1. Al1 Ga1 S3 (C2/m), (1 0 0) surface plane, 15.1 Å film: HSE06@PBE calculated direct band gap 2.043 eV
2. Mg3 O5 Zn2, slab cut parallel to the (100) plane, about 13 Å thick ({211} on the underlying cubic axes), with Sn for the outermost Zn: r2SCAN electron affinity χ 4.26 eV
3. CoCuSi2 (Pmc21), (010) surface, 16.9 Å film: AM05 (remark: doubtful: it includes the strain energy of another functional's geometry) surface energy per unit area 2.01 J m-2
4. Co1 Fe2 Mn1 (P3m1), (11-20) surface plane, 6.1 Å film: MEAM (force field) surface energy per unit area 2.10 J m-2
5. Co1 Fe1 Pd1 (Imm2): r2SCAN D(E) averaged from about 0.4 eV below to about 0.4 eV above EF 0.823 states/eV per atom, DOS spin polarization near EF -69.61 %, maximum spin magnetic moment on a single atom 3.023 Bohr magnetons
6. Au2SnS3 (Cc), neutral Au vacancy (site 2 of 2), 36-atom cell, from the pure elements: r²SCAN+D3(BJ)-ATM (remark: doubtful: it includes the strain energy of another functional's geometry) formation energy E_f 1.14 eV
7. beta-GaS (P63/mmc), Cd substituting for Ga, under -2.25% of biaxial strain in the (0001) plane, 1 in 16: LDA (remark: doubtful) M_tot per cell 0.294 Bohr magnetons, maximum spin magnetic moment on a single atom 0.027 Bohr magnetons
8. Ga2 S1 Se1 (P-6m2), Si_Ga (next to 1 Ga and 3 Se), 1 in 16: PET-OMat-S+D3(BJ) (machine-learned potential) substitution energy 0.93 eV
9. Al2 S1 Se1 (P-6m2), V_Al^× (next to 1 Al and 3 S), under +1.5% of biaxial strain in the (0001) plane (on the ordered crystal's own axes), 32-atom cell: PBE+D3(BJ) (remark: doubtful) M_tot per cell 1 Bohr magnetons
10. Al3 As1 Ga3 P5 (P1), V_P^× (site 2 of 5), 24-atom cell: HSEsol calculated largest gap near EF 0.342 eV, calculated HOMO-LUMO gap 0.000 eV
11. antifluorite sodium selenide, (1 1 0) surface plane, 14.5 Å film: MS2 electron affinity χ 2.27 eV
12. orthorhombic TiNiSi (Pnma), (100) surface, 6.2 Å film: LDA calculated band gap 0.00 eV
13. Br2 Cd1 Cl2 Mg1 (Cm), free-standing 2D crystal, 2 layers: PBE+D3(BJ) calculated band gap 3.50 eV
14. YTaO4 (P21), (100) surface, 5.1 Å film: HSE06@PBE ionization potential 7.92 eV
15. rock-salt barium oxide, (0 0 1) surface plane, 8.4 Å film: HSE06 electron affinity χ 0.90 eV [measured: BaO (Fm-3m): electron affinity = 0.57 eV (powder, quoted from Tsou and Hensley)]
16. Ca1 Mg1 (Cmmm): PBE mean atomic volume 31.4 A^3/atom
17. Cd1 O8 Sn2 Zn3 (Imm2), Cd_Sn^×, 28-atom cell, from the pure elements: SevenNet-l3i5+D3(BJ) (machine-learned potential) formation energy E_f 4.81 eV
18. Ge1 Mg2 N4 Sn1 (Pc): PBE hole conductivity effective mass (directional harmonic mean) 0.515 mₑ
19. FeOCl (iron oxychloride) (P2/c), Sn_Fe, 1 in 12: r2SCAN calculated largest gap near EF 0.939 eV, calculated HOMO-LUMO gap 0.000 eV [measured: undoped FeOCl (Pmmn): band gap = 1.9 eV]
20. B3 zinc oxide, Y_Zn, 1 in 16: MACE-MPA-0+D3(BJ) (machine-learned potential) substitution energy -3.54 eV
21. Ba2 O12 Pb1 Sn1 Zr4 (Amm2): WC (remark: doubtful: it includes the strain energy of another functional's geometry) formation energy referenced to the Pmm2 phases of BaPbZr2O6 and BaSnZr2O6 -2.927 meV atom⁻¹
22. Al5 As5 In1 P1 (Cm): PBE mean atomic volume 23.9 A^3/atom
23. α-zinc chloride, (1 1 0) surface plane, 7.8 Å film: PBEsol electron affinity χ 3.83 eV
24. zinc-blende SiSn: GFN1-xTB (tight binding) polycrystalline longitudinal sound velocity 4.641 km/s, S-wave velocity of the polycrystalline material 2.320 km/s, Debye temperature (elastic) 256.9 K